ordered Cd0.5Zn0.5O in I41/amd / LDA (remark: doubtful: it includes the strain energy of another functional's geometry) / enthalpy of formation -1.28 eV atom⁻¹
La4C4S3O in Cm / r²SCAN (remark: doubtful: the cell and its end members may not have kept one structure) / energy of mixing ΔE_mix (reference states: LaCO and LaCS, both in space group C2/m) 44.01 meV atom⁻¹
BeZn7S5Se3 in P3m1 / PET-OMat-S+D3(BJ) (machine-learned potential) / C44 28.52 GPa / Poisson's ratio from the Hill-averaged bulk and shear moduli 0.301 / longitudinal sound velocity v_l (polycrystalline) 5.083 km s⁻¹ / aggregate shear-wave velocity V_S 2.711 km s⁻¹ / Θ_D (elastic) 332.8 K
β-anhydrous oxalic acid, P = 2 GPa / HSE06+D3(BJ) / volume per atom 8.7 Å3/atom [experimental value: C2H2O4 (P21/c) at ambient pressure: volume 9.65 Å³/atom (192 K, diffraction)]
Ca4NiPt3Ga2 in Cm / r²SCAN / volume per atom 20.7 Å3/atom
ZrGa2 in P6/mmm, +4.5% shear strain between [0001] and [11-20] / r²SCAN / DOS near E_F (about ±0.2 eV) 0.173 states/eV per atom / total energy per atom referenced to zero strain 9.403 meV atom⁻¹ / shear component of the stress tensor 3.786 GPa
ScGaAlN3 in I4mm, P = 8 GPa / PET-OMAD-S (machine-learned potential) / volume per atom 9.4 Å3/atom
MgCd5Se4Te2 in P31m / optB88-vdW / calculated band gap 0.73 eV
Ti3GaB in Pm-3m / r²SCAN / lowest optical-branch frequency at the BZ center (negative for an imaginary mode) 151.6 1/cm
ditantalum pentoxide (Ta2O5) in Pmmn / HSE06 / volume per atom 13.8 Å3/atom [experimental value: Ta2O5 (Pmmm): volume 12.73 Å³/atom (diffraction)]
Ti3Se in Cmcm / r2SCAN+rVV10 / calculated band gap 0.00 eV
Li2SnSTe2 in P3m1 / HSE06 / bulk modulus K 30 GPa